{"formula": "GeSi2", "sg": "#74", "case": "+1% uniaxial strain parallel to [010]", "xc": "hybrid DFT (HSE06)", "theoretical smallest direct gap [eV]": 1.496}
{"formula": "SrBa3S4", "sg": "#123", "xc": "hybrid DFT (HSE06)", "theoretical smallest direct gap [eV]": 3.165}
{"formula": "Na2Li2CaP2", "sg": "R-3m", "case": "on the lattice of Na2Li2SrP2", "xc": "M05-2X", "theoretical smallest direct gap [eV]": 3.530}
{"formula": "InAl5As3Bi3", "sg": "P3m1", "case": "on the lattice of InAl5As3Sb3", "xc": "HISS", "theoretical smallest direct gap [eV]": 0.788}
{"formula": "Pt3TeS5", "sg": "#8", "case": "-3% uniaxial strain parallel to [010]", "xc": "HSE06+D3(BJ)", "remark": "doubtful: the gap is so narrow that the bands may be crossed or inverted", "theoretical smallest direct gap [eV]": 0.291}
{"formula": "MgCdZn3S5", "sg": "#160", "case": "biaxially strained by +2% in the (0001) plane", "xc": "DFT (r2SCAN)", "theoretical smallest direct gap [eV]": 2.284}
{"formula": "GePtO4", "sg": "#109", "xc": "hybrid DFT (HSE06)", "theoretical smallest direct gap [eV]": 2.889}
{"formula": "Na2AuH5", "sg": "I4mm", "xc": "PBEsol+D3", "theoretical smallest direct gap [eV]": 1.822}
{"formula": "Cs2ClBr", "sg": "#123", "xc": "hybrid DFT (HSE06)", "theoretical smallest direct gap [eV]": 5.651}
{"formula": "Sr2CaSnTe4", "sg": "#10", "xc": "HISS+SOC", "theoretical smallest direct gap [eV]": 2.380}
{"formula": "InAlP2", "sg": "#115", "case": "biaxially strained by +0.5% in the (110) plane", "xc": "DFT (r2SCAN)", "theoretical smallest direct gap [eV]": 2.100, "measured": "Al0.5In0.5P (alloy, F-43m): smallest direct gap = 2.69 eV (film, 5 K)"}
{"formula": "Sr3CaN2F2", "sg": "#166", "xc": "hybrid DFT (HSE06)", "theoretical smallest direct gap [eV]": 2.404}
{"formula": "Be2CuGaS4", "sg": "#121", "xc": "M06-SX", "theoretical smallest direct gap [eV]": 3.847}
{"formula": "2H-ZnSe", "case": "biaxially strained by -1.5% in the (10-10) plane", "xc": "PBEsol+D3(BJ)", "theoretical smallest direct gap [eV]": 1.447, "measured": "unstrained ZnSe (wurtzite, P63mc): band gap = 2.8 eV (300 K, direct)"}
{"formula": "BaNiO3", "sg": "P63mc", "case": "+0.8% uniaxial strain along [1-100]", "xc": "hybrid DFT (HSE06)", "theoretical smallest direct gap [eV]": 3.204}
{"formula": "Zn2GeSiN4", "sg": "I-4", "case": "-3% biaxial strain in the (001) plane", "xc": "DFT (PBEsol)", "theoretical smallest direct gap [eV]": 2.768}